{"compound": "Cu2Ag", "space_group": "Cmcm", "method": "r2SCAN", "electron-phonon resistivity at 300 K [micro-ohm cm]": 3.0}
{"compound": "TaPt2S5Te", "space_group": "Cm", "method": "HSE06+D3(BJ)", "near-Fermi-level density of states (DOS, window half-width ≈ 0.4 eV) [states/eV per atom]": 0.166}
{"compound": "MgCdSnSe2S", "space_group": "Cm, no. 8", "method": "mBEEF", "remark": "doubtful", "average electron effective mass [mₑ]": 0.26}
{"compound": "Ta2W2Re", "space_group": "I4mm, no. 107", "method": "r²SCAN+SOC", "formation energy [eV/atom]": -0.22}
{"compound": "MgCuAgHfTe4", "space_group": "I-4", "method": "B3PW91", "remark": "doubtful: it includes the strain energy of another functional's geometry", "E_mix (ref. MgCu2HfTe4 and MgAg2HfTe4, both I-42m) [meV/atom]": -1.290}
{"compound": "tetragonal SrC2", "space_group": "I4/mmm", "system": "+2.4% biaxial strain in the (110) plane", "method": "HSE06", "calculated band gap E_g [eV]": 3.05}
{"compound": "MgCu2SiS2Se2", "space_group": "Fmm2, no. 42", "method": "r2SCAN", "formation energy [eV/atom]": -0.75}
{"compound": "Zr6WPt", "space_group": "I4/mmm, no. 139", "system": "-1.6% uniaxial strain along [110]", "method": "HSE06", "cell volume per atom [Å3/atom]": 20.5}
{"compound": "HgSiN2", "space_group": "I-42d, no. 122", "system": "on the lattice of CdSiN2", "method": "PBEsol", "calculated band gap E_g [eV]": 0.82}
{"compound": "SnB2TiO6", "space_group": "R-3, no. 148", "method": "HISS", "calculated band gap E_g [eV]": 3.87}
{"compound": "LiGeF3", "space_group": "R3m", "method": "MS1", "formation energy [eV/atom]": -2.41}
{"compound": "PbGe3", "space_group": "I-42d, no. 122", "method": "PET-OMAD-S (machine-learned potential)", "C44 [GPa]": 29.67, "ν_VRH": 0.294, "polycrystalline longitudinal elastic wave velocity v_l [km/s]": 3.491, "polycrystalline transverse sound velocity [km/s]": 1.885, "Θ_D (elastic) [K]": 209.0}
{"compound": "Si2SSe3", "space_group": "Cm, no. 8", "method": "LDA", "cell volume per atom [Å3/atom]": 25.5}
{"compound": "CdLaZnIn2", "space_group": "I4mm, no. 107", "method": "r²SCAN+rVV10", "cell volume per atom [Å3/atom]": 24.0}
{"compound": "Ge4SeS3", "space_group": "Pm, no. 6", "method": "rVV10", "formation energy [eV/atom]": -0.39}
{"compound": "Au2CrO2", "space_group": "P-3m1, no. 164", "method": "MACE-MPA-0 (machine-learned potential)", "remark": "without LO-TO splitting", "highest Γ-point phonon frequency [cm⁻¹]": 523}
{"compound": "Lu2N", "space_group": "R-3m, no. 166", "system": "on the lattice of Sc2N", "method": "r2SCAN", "remark": "without LO-TO splitting", "highest Γ-point phonon frequency [cm⁻¹]": 491}
{"compound": "Nb4C3", "space_group": "I4/mmm, no. 139", "method": "rev-vdW-DF2", "calculated band gap E_g [eV]": 0.00}
{"compound": "TaB2F8", "space_group": "C2/m, no. 12", "system": "on the lattice of VB2F8", "method": "HSE06+D3(BJ)", "near-Fermi-level density of states (DOS, window half-width ≈ 0.4 eV) [states/eV per atom]": 0.218}
{"compound": "Al4BAs3Bi2", "space_group": "R3m", "system": "on the lattice of Al4BAs3Sb2", "method": "HSE12", "calculated band gap E_g [eV]": 0.00}
{"compound": "Ag3SO4F", "space_group": "P-43m, no. 215", "system": "-2% uniaxial strain along [110]", "method": "TM", "calculated band gap E_g [eV]": 0.64}
{"compound": "BaRuIrAs2", "space_group": "I-4m2, no. 119", "method": "PBEsol", "cell volume per atom [Å3/atom]": 20.9}
{"compound": "V6PtGa", "space_group": "Pm-3, no. 200", "method": "PBEsol", "cell volume per atom [Å3/atom]": 13.3}
{"compound": "HfZrSi", "space_group": "Ima2", "method": "r2SCAN", "cell volume per atom [Å3/atom]": 19.0}
{"compound": "As5P3", "space_group": "P3m1, no. 156", "system": "+3% uniaxial strain along [11-20], other dimensions held", "method": "rVV10", "remark": "without LO-TO splitting", "highest Γ-point phonon frequency [cm⁻¹]": 366}
{"compound": "Sr2BiSb2", "space_group": "Immm, no. 71", "method": "r2SCAN", "formation energy [eV/atom]": -0.92}
{"compound": "CdZn7S7Se", "space_group": "P3m1, no. 156", "method": "Hartree-Fock", "cell volume per atom [Å3/atom]": 22.9}
{"compound": "Se", "space_group": "R-3", "method": "r²SCANh", "calculated min. direct gap [eV]": 2.267, "expt.": "Se (P3221): smallest direct gap = 1.95 eV (at an unstated temperature)"}
{"compound": "Hf2Sn", "space_group": "Cmmm", "method": "HSE06", "calculated band gap E_g [eV]": 0.00}
{"compound": "ScGa2AlN4", "space_group": "Pmm2", "system": "+3% uniaxial strain along [100], other dimensions held", "method": "HSE12s", "calculated min. direct gap [eV]": 4.002}
{"compound": "TiRu2PtAl2", "space_group": "Cmmm, no. 65", "method": "PET-OMat-S (machine-learned potential)", "bulk modulus B_0 [GPa]": 203}
{"compound": "Pb3SSe2", "space_group": "P-3m1, no. 164", "method": "PBEsol", "lowest optical phonon frequency at Γ (imaginary shown as negative) [cm⁻¹]": 46.46, "average lattice thermal conductivity at room temperature [W/mK]": 1.470, "phonon thermal conductivity κ_ph in the plane normal to c at room temperature [W/mK]": 1.419, "lattice thermal conductivity parallel to c (300 K) [W/mK]": 1.573, "lattice thermal conductivity (κ_xx + κ_yy + κ_zz)/3 at room temperature with one isotope per element [W/mK]": 1.474}